Calculated properties

silver cadmium gallium sulfide (AgCd2GaS4) (space group Pmn2_1) / G0W0 from r2SCAN / G₀W₀ valence-band complexity factor 1.4 / minimum directional hole effective mass (G₀W₀) 0.56 m_0 / hole mass m_h at the G_0W_0 level (max. over directions) 1.87 m_0 / assured hole Fermi-surface complexity factor N_v*K* at the G₀W₀ level 1.4 / assured hole DOS mass m_dh from single-shot GW 1.33 m_0
Zn2V2O7 (space group C2/c), temperature: 300 / Boltzmann equation in PET-OMat, on a structure that the potential relaxed and DFT didn't / ratio of coherences' conductivity κ_C to total lattice thermal conductivity at 300 K (Boltzmann equation, machine-learned force field) 17.89 % / 4ph share of the total scattering rate of heat-carrying phonons at 300 K (phonon BTE with an ML potential) 15.8 % / thermal-conductivity-weighted median phonon mean free path at 300 K from the BTE with a machine-learning interatomic potential 20.5 nm / lattice thermal conductivity along the a axis at 300 K from the Boltzmann transport equation with a machine learning interatomic potential 2.81 W/(m·K) / κ_ph,b (300 K, MLIP + BTE) 2.57 W/(m·K) / MLIP-based BTE lattice thermal conductivity along c at 300 K 2.68 W/(m·K)
calcium copper germanide (CaCuGe2) (space group Cmcm), (110) surface plane / r²SCAN / electron work function 3.15 eV
CuAlS2 (space group P-4m2), carriers: holes / full matrix elements in PBEsol, on HSE06's bands / mobility of holes computed using the full matrix elements 59 cm²/(V s)
alpha-GeS / HSE06 / calculated E_gap 1.69 eV; vs measured: band gap = 1.74 eV (orthorhombic, 4.2 K)
strontium nickel iridium oxide (Sr2NiIrO6) (space group I4/m) / Meep, on r2SCAN with the gap of HSE06 / ER of the wire-grid polarizer (WGP) at 248 nm 8.0 dB / wire-grid polarizer transmittance at 248 nm 56 %
O4 Sb1 V1 (space group Pnna) / r2SCAN+rVV10 / total magnetic moment per atom 0.00 μ_B/atom
Ba1 Ga2 O3 S1 (space group Imm2) / r2SCANh (remark: without LO-TO splitting) / highest phonon wavenumber at q = 0 (without LO–TO splitting) 792 1/cm
iron aluminum boride (Fe10Al6B) (space group P-31m) / r²SCAN / calculated E_gap 0.00 eV
Cu2 Hg1 S2 Si1 Te2 (space group C2) / HSE06 / calculated E_gap 1.05 eV
strontium lutetium oxide (SrLu2O4) (space group Cmcm) / Boltzmann equation in r2SCAN / relative coherence contribution to the lattice thermal conductivity at 300 K (BTE, r2SCAN) 3.70 % / max-to-min anisotropy ratio of the phonon thermal conductivity at 300 K from r²SCAN BTE calculations 1.96 / minimum principal component of κ_ph(300 K) from the BTE at the r²SCAN level 6.34 W/(m·K) / mean fractional phonon linewidth ⟨Γ/ω⟩ at T = 300 K from r²SCAN 1.9 % / r2SCAN BTE lattice thermal conductivity at 300 K, averaged over x, y and z 8.91 W/(m·K)
Ag1 C1 N1 (space group R3m) / r2SCAN+rVV10 / total magnetic moment per atom 0.00 μ_B/atom
Co2CrGa intermetallic (space group Fm-3m) / r²SCAN / atomic volume 11.4 Å³/atom; vs measured: volume = 12.23 Å³/atom (diffraction)
ordered In0.5GaAl0.5O3 (space group Cm) / HSE06 / calculated E_g^dir 4.13 eV
Ca5Sn2 intermetallic (space group Cccm) / r²SCAN / G 19 GPa / E 48 GPa
calcium thorium phosphide (CaTh3P4) (space group Cmmm) / r2SCAN+rVV10 / calculated E_gap 0.00 eV